Simulation summary

sodium tetrafluoroborate (#121) by PBE => mean atomic volume 12.7 Å3/atom; vs measured: NaBF4 (Cmcm): volume 12.11 Å³/atom (diffraction)
BSF (P3m1) by rev-vdW-DF2 => mean atomic volume 13.8 Å3/atom
BaHg2Bi2 (#164) by r²SCAN => mean atomic volume 35.2 Å3/atom
GdZrNbB6 (P63/mmc) by r²SCAN => mean atomic volume 10.5 Å3/atom
W2O5Cl2 (#15) by r2SCAN+rVV10 => mean atomic volume 17.6 Å3/atom
BaWIr5B2 (#123) by PBE => mean atomic volume 16.5 Å3/atom
Nb3Ni20Be6 (#225) by r²SCAN => mean atomic volume 10.5 Å3/atom
CsInBr4 (I41/a) by PBE => mean atomic volume 45.6 Å3/atom
ZrTi2N4 (#166) by r²SCAN => mean atomic volume 11.9 Å3/atom
SrI2 (C2/m) by r2SCAN+rVV10 => mean atomic volume 52.1 Å3/atom; vs measured: SrI2 (Pbca): volume 41.45 Å³/atom (diffraction)
Pb2Fe4Cr2O11 (#146) by r2SCAN+U => mean atomic volume 14.2 Å3/atom
Sr2RhTaO6 (#87) by r²SCAN => mean atomic volume 12.5 Å3/atom
sodium pyrosilicate (#1) by r²SCAN => mean atomic volume 12.8 Å3/atom
Hg2Ge2B4O11 (#1) by PBE => mean atomic volume 24.2 Å3/atom
pyrite-type PtBi2 (Pa-3) by r²SCAN => mean atomic volume 25.9 Å3/atom; vs measured: volume 25.09 Å³/atom (diffraction)
TaVH2Se4 (P-6m2) by r2SCAN+rVV10 => mean atomic volume 16.1 Å3/atom
K2HgSe2 (#12) by r2SCAN+rVV10 => mean atomic volume 35.2 Å3/atom
LiPt2 (#227) by r²SCAN => mean atomic volume 16.7 Å3/atom; vs measured: volume 18.29 Å³/atom (diffraction)
Eu2GdO2Cl3 (#12) by PBE => mean atomic volume 23.0 Å3/atom
TbPtIn (#189) by PBE => mean atomic volume 22.2 Å3/atom
BaCuF4 (#36) by r²SCAN => mean atomic volume 14.4 Å3/atom; vs measured: volume 14.46 Å³/atom (diffraction)
FeBe (Pm-3m) by PBE => mean atomic volume 9.2 Å3/atom
V3Mn (#223) by r²SCAN => mean atomic volume 13.1 Å3/atom
ScMgGa (#216) by r²SCAN => mean atomic volume 22.3 Å3/atom